First-principles data

compound & space group & system & functional & remark & result & experimental value \\
\hline
Sc$_3$YAlN$_5$ & R3m, #160 & - & PBE & - & wavenumber of the lowest-lying optical phonon at the Brillouin zone centre (negative if imaginary) 109.1 1/cm & - \\
Ca$_3$TiMn$_2$O$_9$ & P-3m1, #164 & - & PBE+U & - & unit cell dimension a 5.425 angstrom; unit-cell edge length c 13.51 angstrom & - \\
BaSrZr2O6 & Pmm2 & -3% uniaxial strain along [100] & HSE06@PBE & - & theoretical energy band gap 5.3 eV & - \\
LiCH$_3$O$_3$ & Pna2$_1$, #33 & (001)-plane biaxial strain: -1.5% & PBE+D3(BJ) & - & mean atomic volume 9 Å³/atom & - \\
In2AsSb & C222 & -1.5% uniaxial strain along [100], other dimensions held & PBE & - & theoretical energy band gap 0.0 eV & InAs0.50Sb0.50 (alloy, zinc blende, F-43m): band gap 0.11 eV (film, 5 K, magneto-infrared transmission) \\
tetragonal perovskite barium titanate & - & 4 GPa & HSE06 & - & theoretical direct gap E$_g$,dir 3.519 eV & BaTiO3 (tetragonal, P4mm) at ambient pressure: smallest direct gap 3.13 eV (single crystal, 298 K, from k^2 extrapolation, optical absorption edge) \\
cadmium oxide & F-43m, #216 & - & WC & - & mean atomic volume 16 Å³/atom & CdO (Fm-3m): volume 12.94 Å³/atom (diffraction) \\
cubic Rb$_3$Bi & - & ε_[111] = +1.5%, uniaxial & r²SCAN & - & strain energy per atom 0.789 meV per atom; uniaxial stress (+ tensile, − compressive) 0.362 GPa & - \\
CaH$_2$O$_2$ & - & 2D sheet & MACE-MPA-0 (machine-learned potential) & - & average in-plane Young's modulus Y$_{2D}$ 37.06 N/m & - \\
Ga$_2$AlAs$_3$ & Cm, #8 & - & PBE & - & electron band mass 0.04 m_0 & - \\
TaSbO$_5$ & P2/m, #10 & - & LDA & - & theoretical direct gap E$_g$,dir 1.557 eV & - \\
wolframite nickel tungstate & - & under biaxial strain of +1.5% in the (001) plane, other dimensions fixed & PBE & - & electron band mass 1.00 m_0 & - \\
Hf$_2$S$_2$SeTe & P3m1, #156 & same cell size and shape as Mo$_2$S$_2$SeTe & r2SCAN+D3(BJ) & - & mean nearest-neighbour (NN) spacing 2.555 angstrom; average of the 6 shortest interatomic distances from the Hf site 2.607 angstrom & - \\
KBaFe4As4 & C2/m & - & SCAN & doubtful: it includes the strain energy of another functional's geometry & ΔE$_f$ -0.4 eV atom⁻¹ & - \\
SnReTe$_4$ & P-6m2, #187 & - & optB88-vdW & - & ΔE$_f$ 0.2 eV atom⁻¹ & - \\
AlB$_7$As$_8$ & Imm2, #44 & - & LDA & - & ΔE$_f$ 0.5 eV atom⁻¹ & - \\
zirconium monosilicide & Cmmm, #65 & - & PBEsol & - & near-Fermi-level density of states (DOS, window half-width ≈ 0.2 eV) 0.460 states/eV per atom & - \\
Ni3Si & Pm-3m & - & LDA & - & average electron speed at the Fermi level 1.713 10⁵ m/s; arithmetic mean of the Voigt and Reuss shear moduli 123.2 GPa; Young's modulus (Voigt–Reuss–Hill average) 318.7 GPa; elastic stiffness constant C$_{11}$ 375.8 GPa; elastic stiffness constant C$_{12}$ 198.3 GPa; elastic stiffness constant C$_{44}$ 153.4 GPa & Young's modulus 139.3 GPa \\
Li$_2$NiAlO$_4$ & C2/m, #12 & under biaxial strain of +1.5% in the (001) plane, other dimensions fixed & PBEsol & - & mean nearest-neighbour (NN) spacing 1.938 angstrom; min. Ni–1NN distance 1.918 angstrom; longest Ni bond length in the first coordination shell 1.986 angstrom & - \\
osmium monosilicide & P6$_3$/mmc, #194 & NiAs-type starting geometry & PBEsol & - & ΔE$_f$ -0.1 eV atom⁻¹ & OsSi (P213): formation enthalpy -65.2 kJ/mol (298 K) \\
Au2CuSn & C2/m & at 0.5 GPa & PBE & - & near-Fermi-level density of states (DOS, window half-width ≈ 0.2 eV) 0.269 states/eV per atom; average electron speed at the Fermi level 8.828 10⁵ m/s & - \\
delafossite CuScO2 & R-3m & - & PBEsol & - & ε$_s$ 14 & - \\
CsCl-type thallium bromide & - & - & optB86b-vdW & - & mean atomic volume 31 Å³/atom & volume 31.52 Å³/atom (diffraction) \\
InGaSSe & Pm & +1.5% uniaxial strain along [100], other dimensions held & SevenNet-l3i5+D3(BJ) (machine-learned potential) & - & strain energy per atom 1.291 meV per atom; uniaxial stress (+ tensile, − compressive) 1.066 GPa & - \\